First-principles data

Crystal	Space group	System	experimental value	Theory	Remark	Result
Y3In5S12	P21/m, monoclinic	-	-	r2SCAN+rVV10	-	total magnetic moment per atom 0.00 μB per atom
BaSrMgTeO6	F-43m	(111) surface	-	r²SCAN	from the mean of two faces 0.5 eV apart; about 2.2 eV more on a face of like energy	electron affinity (semilocal DFT) 1.05 eV; VBM depth below vacuum (semi-local functional) 4.35 eV
RhPdSn	Pnma, orthorhombic	-	-	r²SCAN	-	ΔHf -0.46 eV/atom
beta-PbO	-	-	band gap 2.67 eV (orthorhombic, 300 K, indirect)	G0W0 with spin-orbit coupling	-	calculated bandgap 3.06 eV
Yb2AlSi2	P4/mbm	-	volume 19.34 Å³/atom (diffraction)	r²SCAN	-	mean atomic volume 19.9 Å³/atom
Pb23MgO24(011) surface	Amm2, orthorhombic	-	-	r2SCAN+rVV10	-	specific surface energy 0.46 J m-2
CdZr6N4	Cmcm, orthorhombic	-	-	r²SCAN	-	density ρ 7.30 g/cc; energy above the lowest-energy combination of other phases 60 meV per atom; cohesive energy Ec 6.37 eV/atom; N(EF) 0.36 per eV per atom
Cu8GaAl7O16	R-3m, rhombohedral	-	-	B3LYP	-	mean atomic volume 10.3 Å³/atom
Ti8SnSi7	P-1, triclinic	-	-	r²SCAN	-	average vacancy-set energy 1.47 eV
MgAg2Zn(110) surface	Fm-3m, cubic	-	-	RPBE	relaxed again to a volume 8% larger than its try's	adsorption energy of atomic hydrogen at the GGA-RPBE level 0.213 eV; RPBE adsorption energy of CO -0.18 eV; energy of adsorption of H minus that of CO using the Hammer–Hansen–Nørskov revised PBE (RPBE) functional 0.39 eV
Ti5Ga2C3	R-3m, rhombohedral	-	-	r²SCAN	-	mean atomic volume 12.9 Å³/atom
X2-Lu2SiO5	C2/c	-	volume 12.84 Å³/atom (293 K, diffraction)	r²SCAN	-	mean atomic volume 12.8 Å³/atom
MnCoGe	Pnma, orthorhombic	-	-	r²SCAN	-	density ρ 7.96 g/cc; energy above the lowest-energy combination of other phases 21 meV per atom; cohesive energy Ec 4.17 eV/atom; N(EF) 0.16 per eV per atom
thorite (ThSiO4)	-	-	-	r²SCAN	-	shear modulus G 61 GPa; modulus of elasticity 164 GPa
Ti2SnO6	P-31m, trigonal	-	-	r2SCAN+rVV10	-	ΔHf -2.87 eV/atom
Ru(0001) surface	-	-	-	RPBE	-	adsorption energy of atomic hydrogen at the GGA-RPBE level -0.47 eV; adsorption energy of atomic nitrogen at the GGA-RPBE level -0.87 eV; RPBE adsorption energy of H relative to that of N 0.396 eV